DFT results

Crystal  Symmetry  System  Theory  Remark  Result  experiment
TiCu  P-6m2, no. 187  external pressure of 3 GPa  r²SCAN  -  DOS within ~0.2 eV of E_F 1.053 states/eV per atom; Fermi velocity averaged over the Fermi surface 3.006 10⁵ m/s  -
Ti₂SSe₃  -  2D sheet  GGA-PBE  doubtful  DOS within ~0.2 eV of E_F 0.198 states/eV per atom  -
Zr3TiN4  Pm-3m  -  GGA-PBE  -  DOS within ~0.2 eV of E_F 0.381 states/eV per atom  -
ZrNbN₂  P4/mmm, no. 123  -  GGA-PBE  -  DOS within ~0.2 eV of E_F 0.464 states/eV per atom; Fermi velocity averaged over the Fermi surface 7.905 10⁵ m/s  -
TaPt3  Pmmn  -3% biaxial strain in the (001) plane, other dimensions held  GGA-PBEsol  -  DOS within ~0.2 eV of E_F 0.539 states/eV per atom; strain energy 64.93 meV atom⁻¹; mean in-plane stress σ_∥ (positive = tensile) -24.42 GPa  -
CuO  P42/mmc  at 2 GPa  RPBE  -  DOS within ~0.2 eV of E_F 0.571 states/eV per atom; Fermi velocity averaged over the Fermi surface 2.892 10⁵ m/s  -
TaMoCo₆  P4/mmm, no. 123  -  GGA-PBE  -  DOS within ~0.2 eV of E_F 0.981 states/eV per atom  -
RhO₂  Fm-3m, no. 225  -  GGA-PBEsol  -  DOS within ~0.2 eV of E_F 0.463 states/eV per atom; Fermi velocity averaged over the Fermi surface 4.573 10⁵ m/s; ΔE relative to the rutile structure 283.0 meV atom⁻¹  -
In2B2AsSb3  Pmm2  -  PBEsol+D3(BJ)  -  DOS within ~0.2 eV of E_F 0.158 states/eV per atom  -
ScFeRh  Imma, no. 74  -  GGA-PBE  -  DOS within ~0.2 eV of E_F 0.834 states/eV per atom; spin polarisation near the Fermi level 3.43 %; maximum spin magnetic moment on a single atom 2.196 Bohr magnetons  -
Cd₃Cu₅  Pmm2, no. 25  lattice fixed to that of Cd₃Zn₅  revPBE+D3  -  DOS within ~0.2 eV of E_F 0.343 states/eV per atom  -
Ge₇Sn  Amm2, no. 38  -  PBEsol+D3(BJ)  doubtful  DOS within ~0.2 eV of E_F 0.037 states/eV per atom  -
TaNbRu₆  P4/mmm, no. 123  -1.5% [100] uniaxial strain  PW91  -  DOS within ~0.2 eV of E_F 1.165 states/eV per atom  -
InGaAsBi  Pmm2, no. 25  -  GGA-PBE  doubtful  DOS within ~0.2 eV of E_F 0.100 states/eV per atom  -
AuInSn  Cm, no. 8  -  PBE+D3(BJ)+SOC  -  DOS within ~0.2 eV of E_F 0.416 states/eV per atom  -
ThTc₂Si₂  I4/mmm, no. 139  under biaxial strain of -0.8% in the (001) plane  optB86b-vdW  -  DOS within ~0.2 eV of E_F 0.993 states/eV per atom; strain energy 0.715 meV atom⁻¹; mean in-plane stress σ_∥ (positive = tensile) -0.997 GPa  -
HfW2Ge3Si3  I4mm  on the lattice of VW2Ge3Si3  GGA-PBEsol  -  DOS within ~0.2 eV of E_F 0.195 states/eV per atom  -
CaMnBi2  P4/nmm  +1.2% biaxial strain in the (100) plane  GGA-PBEsol  -  DOS within ~0.2 eV of E_F 0.345 states/eV per atom; maximum spin magnetic moment on a single atom 3.654 Bohr magnetons; mean in-plane stress σ_∥ (positive = tensile) 0.669 GPa  unstrained CaMnBi2 (P4/nmm): ordered moment = 3.68 μB (single crystal, for Mn, 50 K, single-crystal neutron diffraction)
Ti3V2CN4  R-3m  -  GGA-PBEsol  -  DOS within ~0.2 eV of E_F 0.471 states/eV per atom  -
RuCuAl₂  P4/mmm, no. 123  under biaxial strain of -3% in the (100) plane  GGA-PBE  -  DOS within ~0.2 eV of E_F 0.298 states/eV per atom; Fermi velocity averaged over the Fermi surface 6.621 10⁵ m/s; strain energy 18.51 meV atom⁻¹; mean in-plane stress σ_∥ (positive = tensile) -7.699 GPa  -
Ni3Cd3AlAs  Pmm2  at 7.5 GPa  r²SCAN  -  DOS within ~0.2 eV of E_F 0.329 states/eV per atom  -
dyscrasite (Ag₃Sb)  Pmm2, no. 25  -  GGA-PBE  -  DOS within ~0.2 eV of E_F 0.300 states/eV per atom; Fermi velocity averaged over the Fermi surface 8.691 10⁵ m/s  -
Ni₂Ge  P6₃/mmc, no. 194  -  LDA  -  DOS within ~0.2 eV of E_F 0.638 states/eV per atom  -
PdCu₂In₃  R3m, no. 160  external pressure of 4 GPa  GGA-PBE  -  DOS within ~0.2 eV of E_F 0.369 states/eV per atom  -
Sr₂NbTiO₆  P4/mmm, no. 123  -  AM05+U  -  DOS within ~0.2 eV of E_F 0.191 states/eV per atom  -
cubic TaN  -  -  WC  -  DOS within ~0.2 eV of E_F 0.410 states/eV per atom  -
Al  -  -  GGA-PBEsol  -  DOS within ~0.2 eV of E_F 0.378 states/eV per atom; Fermi velocity averaged over the Fermi surface 15.03 10⁵ m/s  -
C15 ScAl2  Fd-3m  +1.5% biaxial strain in the (001) plane  LDA  -  DOS within ~0.2 eV of E_F 0.624 states/eV per atom; strain energy 5.306 meV atom⁻¹; mean in-plane stress σ_∥ (positive = tensile) 3.248 GPa  -
Rb₂CdHfSe₄  P-6m2, no. 187  -  SCAN  -  DOS within ~0.2 eV of E_F 0.507 states/eV per atom  -
Ag5CuSn2  Pmm2  +4.5% shear strain between [010] and [100]  PBE+D3  -  DOS within ~0.2 eV of E_F 0.287 states/eV per atom  -
WSiC2  R3m  -  r²SCAN  -  DOS within ~0.2 eV of E_F 0.382 states/eV per atom; Fermi velocity averaged over the Fermi surface 3.456 10⁵ m/s  -
L12 LiAl₃  -  -  GGA-PBE  -  DOS within ~0.2 eV of E_F 0.317 states/eV per atom; Fermi velocity averaged over the Fermi surface 11.98 10⁵ m/s  -